Computed values

PET-OMat-S (machine-learned potential) gives cubic PrO2 (external pressure of 8 GPa) a V/N of 14.7 Å^3/atom. Measurements on PrO2 (Fm-3m) at ambient pressure find a volume of 13.08 Å³/atom (diffraction).

PET-OMat-S (machine-learned potential) predicts that Ag3Sb [Pm-3m, no. 221] (external pressure of 15 GPa) has a V/N of 17.2 Å^3/atom. Experiment gives Ag3Sb (Pmm2) at ambient pressure a volume of 18.93 Å³/atom (diffraction).

PET-OMat-S (machine-learned potential) predicts that W3Co8Al [R3m, no. 160] has a V/N of 11.9 Å^3/atom.

rSCAN gives Al3PAs2 [Cmc21, no. 36] (uniaxial strain ε = +3% along [010]) a V/N of 22.4 Å^3/atom.

DFT-PBEsol predicts that In3BN4 [P3m1, no. 156] has a V/N of 13.1 Å^3/atom.

PET-OMat-S (machine-learned potential) gives wurtzite magnesium telluride [P63mc, no. 186] (initial space group Cmc21) a V/N of 34.5 Å^3/atom. In experiments on it, the volume is 33.00 Å³/atom (diffraction).

rev-vdW-DF2 predicts that hexagonal boron nitride (biaxially strained by -1% in the (0001) plane) has a V/N of 8.7 Å^3/atom. Experimentally, unstrained BN (P63/mmc) has a volume of 9.04 Å³/atom (diffraction).

PET-MAD-S 1.6 (machine-learned potential) gives LaAl3C3 [P63/mmc, no. 194] a V/N of 13.4 Å^3/atom.